First-principles data

At the r2SCAN level, V₈Rh intermetallic in I4/mmm (+1.2% uniaxial deformation along [001]) shows a cell volume per atom of 13.3 Å3/atom. According to PBEsol, SrMgAgSn₂ intermetallic in I4̄m2 (-1.5% uniaxial deformation along [001]) has a cell volume per atom of 25.6 Å3/atom. At the HSE06+D3(BJ) level, beta-vanadium(V) oxide ((001) biaxial strain, ε = -1.2%) (remark: without LO-TO splitting) shows a highest optical phonon frequency at Γ of 1164 cm-1. Experimentally, unstrained V2O5 (P21/m) has a highest zone-centre phonon of 1017 cm⁻¹ (powder, Raman spectroscopy). According to LDA, CeFeGe3 in I4mm (+2% uniaxial strain along [001], other dimensions held) (remark: doubtful: the average over energy may be far from the value at the Fermi level itself, and can even change the other way) has an electronic density of states near the Fermi level (within about 0.2 eV) of 1.301 states/eV per atom. At the PBEsol+DMFT level, barium cuprate in Cmcm shows a largest paramagnetic-state d-shell local moment at long times of 0.773 μ_B and a largest instantaneous d-electron local moment of 0.912 μ_B. According to r2SCAN, magnesium zirconium tin oxide (Mg₄ZrSnO₈) in P2/m has a cell volume per atom of 11.3 Å3/atom. According to PBEsol, lanthanum indium selenide (LaInSe₂) in R3̄m has a ΔHf of -1.30 eV atom⁻¹. According to BEEF-vdW, Ca₃MgCu₂ intermetallic in P4/mmm has a lowest ω_opt(Γ) (< 0 if imaginary) of 60.58 cm-1.